DFT results

| Formula | Space group | Case | expt. | Theory | Remark | Result |
|---|---|---|---|---|---|---|
| ordered Mg0.125Cd0.75Zn0.125Se | I-4m2, No. 119 | - | - | HSE06 | - | computed max. energy gap near E_F 1.782 eV; computed highest occupied to lowest unoccupied eigenvalue gap 1.782 eV |
| LiCdBO3 | P-1 | (001) surface, 11.0 Å film | - | PET-OMAD-S (machine-learned potential) | - | surface energy 0.31 J/m² |
| Ta5Sn(010) | Cmmm, No. 65 | slab thickness = 6.8 Å | - | r2SCAN+SOC | - | surface energy 3.24 J/m² |
| Nb4ZnSnC2 | P-6m2, No. 187 | - | - | HSE06 | - | DOS within ~0.4 eV of E_F 0.398 states/eV per atom |
| Mo6IrCu | Pm-3 | - | - | r2SCAN+SOC | - | DOS within ~0.4 eV of E_F 0.949 states/eV per atom |
| GaAl2N3(010) | Cc, No. 9 | slab thickness = 14.1 Å | GaAl2N3 (alloy, P63mc): band gap = 4.87 eV (film, optical transmittance and reflectance) | r2SCAN+rVV10+SOC | - | computed smallest valence-to-conduction band gap at the same k-point 2.919 eV |
| V3S4 | C2/m | - | volume = 15.62 Å³/atom (diffraction) | r2SCAN | - | atomic volume 15.6 Å3/atom |
| Ga3Al2N3P2 | R3m, No. 160 | - | - | PET-MAD-S 1.6 (machine-learned potential) | - | single-crystal elastic constant C44 63.68 GPa; ν_H 0.265; theoretical Vickers hardness (H_v, empirical model) 10.60 GPa; aggregate compressional wave velocity V_P 7.189 km/s; transverse wave speed c_T in a polycrystalline solid 4.064 km/s; Debye temperature from elastic constants 553.9 K |
| TiCu3S4 | P-43m | Cl substituting for S, 1 in 16 | - | HSE06 | - | DOS within ~0.4 eV of E_F 0.493 states/eV per atom |
| HfMoN(100) | P4/nmm, No. 129 | slab thickness = 9.5 Å | - | HSE06 | - | work function φ 3.36 eV |
| HfSTe | P-3m1, No. 164 | - | - | HSE06+D3(BJ) | doubtful | DOS within ~0.4 eV of E_F 0.183 states/eV per atom |
| Ba5Bi2O2 | P4/mmm, No. 123 | substitutional Se impurity at the Bi site (Se_Bi) (12-fold site), 1/8 substitution | - | r2SCAN+D3(BJ) | doubtful: it includes the strain energy of another functional's geometry | substitution energy -0.70 eV |
| cesium bifluoride | C2/m, No. 12 | - | - | r2SCAN | - | atomic volume 23.3 Å3/atom |
| In4GaAs5 | I-4 | neutral As vacancy (next to 4 In), 40-atom cell, from the pure elements | - | HSE06 | doubtful: it includes the strain energy of another functional's geometry | defect formation energy 3.05 eV |
| InGeTe3 | R-3 | - | - | MACE-MPA-0+D3(BJ) (machine-learned potential) | - | single-crystal elastic constant C44 13.28 GPa; ν_H 0.291 |
| Na2ScAgF6 | R3, No. 146 | substitutional O impurity at the F site (O_F) (4-fold site), 1/24 substitution | - | PBEsol | - | total magnetic moment per cell 1 Bohr magnetons; highest spin magnetic moment among all atomic sites 0.379 Bohr magnetons |
| Rh7Pt | Fm-3m, No. 225 | substitutional Pd impurity at the Pt site (Pd_Pt), 1/4 substitution | - | r2SCAN | - | DOS within ~0.4 eV of E_F 1.371 states/eV per atom |
| Pd7CuP2(100) | I4/mmm, No. 139 | slab thickness = 3.9 Å | - | PBEsol | doubtful | DOS within ~0.2 eV of E_F 0.373 states/eV per atom |
| TiMo3 | Cmmm, No. 65 | - | - | PBEsol | - | atomic volume 15.4 Å3/atom |
| ordered Rb0.5K0.5ClF6 | R-3, No. 148 | - | - | HSE06 | - | atomic volume 15.7 Å3/atom |
| Cu8Sn | I4/mmm | (001) surface, 7.4 Å film | - | r2SCAN | - | avg. NN distance r_NN 2.491 Å; geometric slab thickness excluding atomic radii 6.353 Å; separation of the closest pair of atoms 2.469 Å |
| NbNi2 | - | slab cut parallel to the (001) plane, roughly 11 angstroms thick, using the ordered phase's crystallographic axes | - | PBEsol | - | work function φ 4.69 eV |
| CuInHfO4 | Pmc2_1, No. 26 | neutral O monovacancy (V_O) (next to 2 Cu and 1 Hf), 28-site supercell | - | PBEsol | - | DOS within ~0.4 eV of E_F 0.201 states/eV per atom |
| ordered Ga0.75Al0.25As0.5Sb0.5 | C2, No. 5 | neutral Al-on-Sb antisite defect (Al_Sb), 48-atom supercell, elemental reference states | - | LDA | doubtful: it includes the strain energy of another functional's geometry | defect formation energy 1.75 eV |